{"formula": "InSiTe2S", "sg": "C2", "case": "at 2 GPa", "xc": "PET-OMat-S+D3(BJ) (machine-learned potential)", "remark": "without LO-TO splitting", "highest-frequency Γ mode without LO–TO splitting [cm⁻¹]": 536}
{"formula": "V3S2Se4", "sg": "P-3m1", "xc": "rVV10", "remark": "without LO-TO splitting", "highest-frequency Γ mode without LO–TO splitting [cm⁻¹]": 356}
{"formula": "Hf2PdSi2", "sg": "Immm", "xc": "vdW-DF2", "remark": "without LO-TO splitting", "highest-frequency Γ mode without LO–TO splitting [cm⁻¹]": 423}
{"formula": "zinc-blende BeS", "sg": "F-43m", "case": "-2% biaxial strain in the (110) plane", "xc": "r2SCAN meta-GGA", "remark": "without LO-TO splitting", "highest-frequency Γ mode without LO–TO splitting [cm⁻¹]": 592}
{"formula": "In3P2As", "sg": "P6_3mc", "xc": "PET-MAD-S 1.6+D3(BJ) (machine-learned potential)", "remark": "without LO-TO splitting", "highest-frequency Γ mode without LO–TO splitting [cm⁻¹]": 332}
{"formula": "RbK2F3", "sg": "Immm", "xc": "DFT (PBEsol)", "remark": "without LO-TO splitting", "highest-frequency Γ mode without LO–TO splitting [cm⁻¹]": 305}
{"formula": "LaWF6", "sg": "Fm-3m", "case": "using the ScWF6 cell parameters", "xc": "HSE06 hybrid DFT", "remark": "doubtful: the result may have an error that comes from the set-up or the analysis; without LO-TO splitting", "highest-frequency Γ mode without LO–TO splitting [cm⁻¹]": 729}
{"formula": "CdHgS2", "sg": "I-42d", "case": "+0.5% biaxial strain in the (100) plane", "xc": "r2SCAN meta-GGA", "remark": "without LO-TO splitting", "highest-frequency Γ mode without LO–TO splitting [cm⁻¹]": 281}
{"formula": "VPd", "sg": "P4/mmm", "xc": "MACE-MPA-0 (machine-learned potential)", "remark": "without LO-TO splitting", "highest-frequency Γ mode without LO–TO splitting [cm⁻¹]": 190}
{"formula": "AsTeF", "sg": "P6_3mc", "xc": "SOGGA", "remark": "without LO-TO splitting", "highest-frequency Γ mode without LO–TO splitting [cm⁻¹]": 300}
{"formula": "CoMn2Ni", "sg": "P4/mmm", "xc": "DFT-LDA", "remark": "not the ground state; doubtful; without LO-TO splitting", "highest-frequency Γ mode without LO–TO splitting [cm⁻¹]": 289}
{"formula": "CsPdBr3", "sg": "C2/m", "case": "(100) in-plane biaxial strain of +1.5%", "xc": "r²SCAN+D3(BJ)-ATM", "remark": "without LO-TO splitting", "highest-frequency Γ mode without LO–TO splitting [cm⁻¹]": 259}
{"formula": "Pd2PtAu", "sg": "P4/mmm", "xc": "r2SCAN meta-GGA", "remark": "without LO-TO splitting", "highest-frequency Γ mode without LO–TO splitting [cm⁻¹]": 192}
{"formula": "Ba2Au", "sg": "P-3m1", "xc": "vdW-DF2", "remark": "without LO-TO splitting", "highest-frequency Γ mode without LO–TO splitting [cm⁻¹]": 79}
{"formula": "MgTe (magnesium telluride)", "sg": "R3m", "case": "(0001) in-plane biaxial strain of -0.5%", "xc": "r2SCAN meta-GGA", "remark": "without LO-TO splitting", "highest-frequency Γ mode without LO–TO splitting [cm⁻¹]": 276}
{"formula": "Hf2Cr3Mn", "sg": "R-3m", "xc": "r2SCAN meta-GGA", "remark": "without LO-TO splitting", "highest-frequency Γ mode without LO–TO splitting [cm⁻¹]": 353}
{"formula": "Al3Ga2PAs4", "sg": "Imm2", "xc": "r2SCAN meta-GGA", "remark": "without LO-TO splitting", "highest-frequency Γ mode without LO–TO splitting [cm⁻¹]": 426}
{"formula": "R-niobia", "case": "uniaxially strained by +1% along [010]", "xc": "DFT (PBEsol)", "remark": "without LO-TO splitting", "highest-frequency Γ mode without LO–TO splitting [cm⁻¹]": 810, "experiment": "unstrained Nb2O5 (N, C2/m): highest zone-centre phonon = 995 cm⁻¹ (298 K)"}
{"formula": "Cs2NaInH6", "sg": "Fm-3m", "xc": "r²SCAN+D3(BJ)", "remark": "without LO-TO splitting", "highest-frequency Γ mode without LO–TO splitting [cm⁻¹]": 1362}
{"formula": "ZrTiAu", "sg": "I4mm", "xc": "PET-OMat-S (machine-learned potential)", "remark": "without LO-TO splitting", "highest-frequency Γ mode without LO–TO splitting [cm⁻¹]": 254}
{"formula": "InGaAl2Sb4", "sg": "P-4m2", "case": "pressurized to 2 GPa", "xc": "PET-OMAD-S+D3(BJ) (machine-learned potential)", "remark": "without LO-TO splitting", "highest-frequency Γ mode without LO–TO splitting [cm⁻¹]": 346}
{"formula": "SiC (carborundum)", "sg": "C2/m", "case": "uniaxially strained by -3.6% along [100]", "xc": "r2SCAN meta-GGA", "remark": "without LO-TO splitting", "highest-frequency Γ mode without LO–TO splitting [cm⁻¹]": 1000, "experiment": "unstrained SiC (3-layer polytype, F-43m): highest zone-centre phonon = 795 cm⁻¹ (Raman)"}
{"formula": "GeF4 (germanium(IV) fluoride)", "sg": "I-43m", "case": "pressurized to 3 GPa", "xc": "PBEsol+D3(BJ)", "remark": "without LO-TO splitting", "highest-frequency Γ mode without LO–TO splitting [cm⁻¹]": 724}
{"formula": "Ti2WNi", "sg": "P4/mmm", "xc": "r2SCAN meta-GGA", "remark": "without LO-TO splitting", "highest-frequency Γ mode without LO–TO splitting [cm⁻¹]": 303}